First-principles data

[r²SCAN+rVV10] SnO (space group Pmn2₁), (010) biaxial strain, ε = -3%: lowest Γ-point phonon frequency excluding acoustic modes (imaginary reported as negative) = 102.7 cm-1
[non-SCC DFTB (tight binding)] SiO₂ (space group C2/c), -3% uniaxial strain parallel to [001]: E(ε) − E(0) = 1.474 meV atom⁻¹, uniaxial stress σ (positive in tension) = -1.106 GPa
[PBE+U] K₂Ti₃VO₉ (space group C2/m): formation energy from the elements = -3.06 eV/atom
[GGA-PBEsol] TiCo (space group P6̄m2): electronic density of states near the Fermi level (within about 0.2 eV) = 1.358 states/eV per atom, average electron speed at the Fermi level = 2.236 10⁵ m/s
[r²SCAN] Gd2O2Te (space group I4/mmm): harmonic average of the effective mass of holes over crystal directions = 0.436 m_0, largest local spin magnetic moment μ_spin = 6.754 Bohr magnetons
[SevenNet-0 (machine-learned potential)] ordered Nb₀.₇₅Ta₀.₂₅Co₃ (space group R3̄m) (remark: without LO-TO splitting): highest phonon wavenumber at q = 0 (without LO–TO splitting) = 245 cm-1
[WC] Mn₃Cu₃HgAl₅ (space group P4mm): net spin moment = 0.54 Bohr magnetons per atom
[GGA-PBE] w-BN (space group P6₃mc), -1% uniaxial strain parallel to [11̄00]: E(ε) − E(0) = 1.734 meV atom⁻¹, uniaxial stress σ (positive in tension) = -9.226 GPa
[rev-vdW-DF2] Ge2SbBiS5 (space group P3m1): mass per unit volume = 5.138 g/cm^3, average nearest-neighbor distance ⟨dNN⟩ = 2.710 Å, a = 3.909 Å, c-axis lattice parameter = 15.54 Å, mean radius of the first coordination shell around the sulfur site = 2.773 Å
[PET-OMat-S (machine-learned potential)] In2TeS (space group P21/m) (remark: doubtful): volume = 30.5 Å3/atom
[PET-MAD-S 1.6 (machine-learned potential)] HgZn4S3Se2 (space group Cm), -2% biaxial strain in the (0001) plane: volume = 21.4 Å3/atom
[GFN1-xTB (tight binding)] SnSi₅C₆ (space group P3m1), (101̄0) biaxial strain, ε = -3.6%: volume = 11.0 Å3/atom
[LDA] MoBr₆ (space group Im3̄m): volume = 37.1 Å3/atom
[LDA] stannite-type Cu₂CoSiS₄, at p = 5 GPa: net spin moment = 0.00 Bohr magnetons per atom
[r²SCAN] CsKHCl (space group P4mm), -1.2% uniaxial strain parallel to [001]: harmonic average of the effective mass of holes over crystal directions = 1.125 m_0
[SevenNet-l3i5 (machine-learned potential)] columbite-type SnO₂, at p = 7.5 GPa: volume = 11.9 Å3/atom [measured: SnO2 (P42/mnm) at ambient pressure: volume = 11.92 Å³/atom (diffraction)]